## Au2LaNbTa (I-4m2)
r²SCAN results
remark: doubtful
density ρ: 12.24 g cm⁻³

## GaMn4Pb4Zn3 (Amm2)
PBEsol+DMFT results
remark: not the ground state
maximum dynamically screened moment of a d shell in the paramagnetic state: 3.404 Bohr magnetons
largest unscreened (instantaneous) d-shell local moment: 3.566 Bohr magnetons

## NaMgAsO4 (I-4), at 20 GPa
r²SCAN results
calculated smallest valence-to-conduction band gap at the same k-point: 5.018 eV

## HRhS2 (Pmn2_1)
r²SCAN results
calculated VBM–CBM gap: 0.55 eV

## two-layer pseudowollastonite (calcium metasilicate)
GGA-PBEsol results
min. optical phonon freq. at Γ (imag. as negative): 64.70 cm-1
⟨ε∞⟩: 2.910
long-wavelength refractive index n∞ averaged over polarisation directions: 1.706
measured: refractive index = 1.611 (pseudowollastonite, at 589 nm)

## As2Ga5Sb3 (Imm2)
GAM results
volume: 28.8 Å³ per atom

## Ni2PdSn (Cmcm)
r²SCAN results
electronic density of states near the Fermi level (within about 0.2 eV): 0.495 states/eV per atom

## As5Hg4P3 (P1)
r²SCAN results
remark: doubtful
ε(0): 18.3

## BaMgAsBr (P4/nmm), +1% biaxial strain in the (110) plane
GGA-PBEsol results
remark: without LO-TO splitting
highest Γ-point phonon frequency: 265 cm-1

## Al4CuSi (R-3m)
HSE results
remark: doubtful: it includes the strain energy of another functional's geometry
E_f: -0.02 eV atom⁻¹

## Ga2Te5 (digallium pentatelluride) (I4/m), +0.75% axial strain in the [100] direction
HSE results
calculated smallest valence-to-conduction band gap at the same k-point: 1.714 eV
energy difference ΔE with respect to the unstrained lattice: 0.196 meV atom⁻¹
stress along the uniaxial loading direction (positive for tension): 0.254 GPa
measured: Ga2Te5 (I4/m): smallest direct gap = 1.36 eV (film, optical absorption corrected for scattering)

## Cu2HgSiSe3S (Cm)
r²SCAN results
density ρ: 5.990 g cm⁻³
average nearest-neighbor distance ⟨dNN⟩: 2.301 Å
lattice parameter a: 8.023 Å
unit-cell parameter b: 8.051 Å
cell parameter along the c axis: 6.668 Å
β (conventional cell): 126.5 degrees

## AlGaIn2P3Sb (Cm)
HSE results
E_f: -0.35 eV atom⁻¹

## As2Ga5N2Sb (R3m)
GGA-PBEsol results
min. optical phonon freq. at Γ (imag. as negative): 33.82 cm-1

## InSiTe4TlZn (I222), +0.5% axial strain in the [100] direction
HSE results
calculated smallest valence-to-conduction band gap at the same k-point: 0.619 eV
energy difference ΔE with respect to the unstrained lattice: 0.135 meV atom⁻¹
stress along the uniaxial loading direction (positive for tension): 0.276 GPa

## Pt2SnY2 (Immm)
HSE results
min. optical phonon freq. at Γ (imag. as negative): 73.57 cm-1